Simulation summary

Crystal; Symmetry; Theory; Volume [Å³ per atom]; expt.
Rb2Fe2Br7; P1; r2SCAN+U+rVV10; 34.4; -
Cu; Im-3m; r2SCAN; 11.5; Cu (Fm-3m): volume = 11.81 Å³/atom (diffraction)